Computed values

Task: estimate the r²SCAN+rVV10 result for Ba2LaAlO5 in Fmmm.
Answer: volume per atom 16 Å³/atom

Q: What does DFT-HSE06 give for Sr3Gd(BO3)3 in R-3?
A: The volume per atom is 13 Å³/atom.

Task: estimate the the study of doping limits (r²SCAN+rVV10, against HSE06's band edges) result for Ba2OTe in P4/nmm.
Answer: n-type doping limit below the conduction band minimum -1.08 eV and p-type doping limit relative to the valence band maximum 0.26 eV

Task: estimate the r²SCAN+U+rVV10 result for the (001) surface plane of CuO in P-1.
Answer: vacuum work function 6.2 eV
Experiment gives CuO (tenorite, C2/c) a work function of 5.3 eV.

Q: What does DFT-r2SCAN give for Sr2Si2H7 in P-3?
A: The calculated lowest direct bandgap is 1.63 eV.

Task: estimate the DFT-HSE06 result for ZnGeAs2 in Pmc21.
Answer: calculated lowest direct bandgap 0.40 eV and calculated energy gap including spin-orbit interaction 0.35 eV
In the lab, ZnGeAs2 (I-42d) shows a band gap of 1.15 eV and a band gap of 1.15 eV.

Task: estimate the DFT-r2SCAN result for MgHfSi2Te6 in R3.
Answer: mass per unit volume 5.29 g/cm³, formation energy with respect to competing phases 8 meV/atom and E_coh 3.67 eV atom⁻¹

Task: estimate the DFT-r2SCAN result for YRh3O6 in C2/m.
Answer: magnetic moment 0.0 μB per atom